First-principles data

- Ga3 In9 S5 Se6 Te1 (P31m, trigonal), -1% (0001) biaxial strain: PBE+D3(BJ) cell volume per atom 27.2 A^3/atom
- Hf1 Nb1 O8 Zr2 (Cm, monoclinic): SevenNet-0 (machine-learned potential) lowest zone-center optical phonon frequency (negative if imaginary) 48.60 cm-1
- Al1 Ga1 In1 N3 (Imm2, orthorhombic), +3.6% equibiaxial strain in (001), other strain components zero: PET-OMat-S (machine-learned potential) E_strain 32.68 meV atom⁻¹, half-trace of the in-plane stress tensor (compression negative) 10.66 GPa
- K4CdP2 (R-3m), +2% uniaxial strain along [0001]: MACE-MPA-0 (machine-learned potential) E_strain 1.734 meV atom⁻¹, uniaxial normal stress (compression negative) 0.755 GPa
- In2Al3P5 (Imm2): DFT (PBEsol) lowest zone-center optical phonon frequency (negative if imaginary) 60.88 cm-1
- H6 Hf3 O4 Pb1 (Fm-3m, cubic), under 12 GPa pressure: HSE06@PBE calculated E_g^dir 2.753 eV
- Co1 Ge4 Ni2 Ru1 (Pm, monoclinic): DFT (PBEsol) calculated electronic band gap 0.00 eV
- Hf2 O8 Ti1 V1 (Cm, monoclinic): SevenNet-0 (machine-learned potential) (remark: without LO-TO splitting) top zone-centre optical mode 782 cm-1
- Li2MgMn3O8 (R-3m), -1.6% biaxial strain in the (0001) plane: CHGNet 0.3.0 (machine-learned potential) cell volume per atom 10.1 A^3/atom
- boron phosphide (BP) (F-43m, cubic), in the unit cell of BAs: DFT (PBE) calculated E_g^dir 3.215 eV [experiment: BP (F-43m): smallest direct gap = 4.25 eV (film, photo- and electroreflectance)]
- Li1 Na1 Nb1 O2 (P3m1, trigonal), under 5 GPa pressure: DFT (PBE) density of electronic states g(E) within roughly 0.2 eV on either side of the Fermi level 0.338 states/eV per atom
- As3 Rb2 (Fmmm, orthorhombic): DFT (r2SCAN) calculated electronic band gap 0.65 eV